First-principles data

* Ni-Ag-In compound Ni3AgIn2 [P-6m2], neutral Ni vacancy defect (Vac_Ni), 36-atom cell: HSE06 density of states within about 0.4 eV of the Fermi level 0.432 states/eV per atom
* A15 W3Si [Pm-3n], neutral Si vacancy defect (Vac_Si), 32-atom cell: r2SCAN+D3(BJ)+SOC density of states within about 0.4 eV of the Fermi level 0.401 states/eV per atom
* V6RhPt [Pm-3], Fe substituting for Rh, 1 in 4: MS0 density of states within about 0.4 eV of the Fermi level 0.932 states/eV per atom
* calcium ruthenium oxide Ca2Ru2O7 [I41/amd], substitutional Se on the O site (Se_O) (next to 4 Ca), 1 in 28: HSE06 density of states within about 0.4 eV of the Fermi level 0.332 states/eV per atom
* Ni2In3 [P-3m1], Ca substituting for In (6-fold site), 1 in 18: r2SCAN+SOC density of states within about 0.4 eV of the Fermi level 0.339 states/eV per atom
* Ta3Re3S11Cl [P-1], far pair: r2SCAN+rVV10 density of states within about 0.4 eV of the Fermi level 0.229 states/eV per atom
* WMoPt2 [P4/mmm]: PBEsol density of states within about 0.4 eV of the Fermi level 0.793 states/eV per atom
* Ti2WCo3AlGe2 [Pm]: PBEsol density of states within about 0.4 eV of the Fermi level 0.831 states/eV per atom, spin polarisation near the Fermi level -0.19 %, largest spin moment on one atom 0.267 μB
* strontium lanthanum oxide SrLaO [P-1], neutral La vacancy defect (Vac_La) (site 1 of 2), 36-atom cell: PBEsol density of states within about 0.4 eV of the Fermi level 0.924 states/eV per atom
* scandium selenide Sc2Se [I4/mmm]: r2SCAN density of states within about 0.4 eV of the Fermi level 0.738 states/eV per atom
* Mg14AgIn [P4/mmm], neutral Mg vacancy (site 2 of 5), 32-atom cell: HSE06 density of states within about 0.4 eV of the Fermi level 0.392 states/eV per atom
* V-Ni-Zn compound VNi2Zn3 [P4/mmm]: PBEsol+SOC density of states within about 0.4 eV of the Fermi level 0.634 states/eV per atom
* PdCo3SiGe3 [Cm], substitutional Cu on the Pd site (Cu_Pd), 1 in 4: r2SCAN density of states within about 0.4 eV of the Fermi level 0.501 states/eV per atom
* yttrium scandium oxide Y2Sc6O [Fm-3m], substitutional Ti on the Y site (Ti_Y), 1 in 8: PBEsol density of states within about 0.4 eV of the Fermi level 1.407 states/eV per atom
* La2MnPt9 [P4/mmm], neutral Pt vacancy (site 2 of 4), 24-atom cell: WC density of states within about 0.4 eV of the Fermi level 0.664 states/eV per atom, spin polarisation near the Fermi level 9.99 %, net spin moment of the cell 8.693 μB, largest spin moment on one atom 3.997 μB
* Zr-Ta-V compound ZrTaV4 [F-43m]: r2SCAN-L density of states within about 0.4 eV of the Fermi level 1.708 states/eV per atom
* Ir4ZnSn7 [Fd-3m], far pair: AM05 (remark: doubtful) density of states within about 0.4 eV of the Fermi level 0.531 states/eV per atom
* manganese cobalt germanide Mn2CoGe [F-43m]: vdW-DF2 (remark: doubtful) density of states within about 0.4 eV of the Fermi level 0.921 states/eV per atom, spin polarisation near the Fermi level 45.50 %, largest spin moment on one atom 2.931 μB
* Ru-Cu-Al compound RuCu3Al4 [P4/mmm]: r2SCAN density of states within about 0.4 eV of the Fermi level 0.328 states/eV per atom
* Ru-Rh-Co compound Ru3Rh2Co5 [P3m1], substitutional Ga on the Co site (Ga_Co) (site 5 of 5), 20% Ga: r2SCAN density of states within about 0.4 eV of the Fermi level 1.027 states/eV per atom, spin polarisation near the Fermi level -12.53 %, net spin moment of the cell 7.135 μB, largest spin moment on one atom 2.004 μB
* SbTe5 [P2/m], substitutional In on the Sb site (In_Sb), 1 in 4: MS-B86bl density of states within about 0.4 eV of the Fermi level 0.424 states/eV per atom
* HfTi4Se8Te2 [P-3m1], neutral Te self-interstitial (Te_i), 45-atom cell: rev-vdW-DF2 density of states within about 0.4 eV of the Fermi level 0.457 states/eV per atom
* Pt-Cu-Al compound Pt4Cu5Al [P-1], substitutional Cd on the Cu site (Cd_Cu) (next to 2 Al, 6 Cu and 4 Pt), 1 in 15: HISS density of states within about 0.4 eV of the Fermi level 0.203 states/eV per atom
* ordered Si0.5Ge0.3125Sn0.1875 [P1], neutral Si vacancy defect (Vac_Si) (site 6 of 8), 32-atom cell: r2SCAN density of states within about 0.4 eV of the Fermi level 0.160 states/eV per atom
* europium gold germanide EuAu2Ge2 [I4/mmm]: PBEsol density of states within about 0.4 eV of the Fermi level 1.570 states/eV per atom, spin polarisation near the Fermi level 80.43 %, largest spin moment on one atom 6.776 μB
* iridium germanide IrGe4 [P3121], substitutional Au on the Ge site (Au_Ge) (site 1 of 3), 1 in 24: r2SCAN+rVV10 density of states within about 0.4 eV of the Fermi level 0.254 states/eV per atom
* Lu-Fe-Al compound LuFe4Al8 [I4/mmm]: PBEsol density of states within about 0.4 eV of the Fermi level 0.579 states/eV per atom, spin polarisation near the Fermi level -21.76 %, largest spin moment on one atom 1.351 μB [measured: ordered moment 1.3 μB (for Fe)]
* zirconium iridium phosphide ZrIr5P [P4/mmm], neutral P vacancy defect (Vac_P), 28-atom cell: r2SCAN+SOC density of states within about 0.4 eV of the Fermi level 0.764 states/eV per atom
* AgZn7Ga4 [P-3m1]: HSE06 density of states within about 0.4 eV of the Fermi level 0.246 states/eV per atom
* hafnium aluminum nitride Hf3AlN [Cmcm], substitutional Bi on the Hf site (Bi_Hf) (15-fold site), 1 in 18: r2SCAN density of states within about 0.4 eV of the Fermi level 0.469 states/eV per atom
* Sr3Mn2O7 [I4/mmm], Fe substituting for Mn, 1 in 8: PBEsol (remark: not the ground state; doubtful: the moment doesn't fit the electron count, so bands are partly filled on this k-mesh) density of states within about 0.4 eV of the Fermi level 0.231 states/eV per atom, spin polarisation near the Fermi level 60.20 %, net spin moment of the cell 24.78 μB, largest spin moment on one atom 2.567 μB
* Hf2PbC MAX phase, substitutional P on the C site (P_C), 1 in 8: optB86b-vdW density of states within about 0.4 eV of the Fermi level 0.404 states/eV per atom